{"compound": "MnNi₃", "space_group": "Pm3̄m", "method": "a learned potential, at 300 K with vibrations, on a structure that the potential relaxed and DFT didn't", "vibrationally corrected equilibrium volume at room temperature (machine learning interatomic potential) [Å^3/atom]": 11.43, "experiment": "volume = 11.60 Å³/atom (diffraction)"}
{"compound": "Ti₃SiO", "space_group": "Cmcm", "method": "a learned potential, at 300 K with vibrations, on a structure that the potential relaxed and DFT didn't", "vibrationally corrected equilibrium volume at room temperature (machine learning interatomic potential) [Å^3/atom]": 13.05}
{"compound": "La₃FeO₆", "space_group": "Cmc2₁", "method": "a learned potential, at 300 K with vibrations, on a structure that the potential relaxed and DFT didn't", "vibrationally corrected equilibrium volume at room temperature (machine learning interatomic potential) [Å^3/atom]": 15.82}
{"compound": "Pt₅HgP", "space_group": "P4/mmm", "method": "a learned potential, at 300 K with vibrations, on a structure that the potential relaxed and DFT didn't", "vibrationally corrected equilibrium volume at room temperature (machine learning interatomic potential) [Å^3/atom]": 15.63}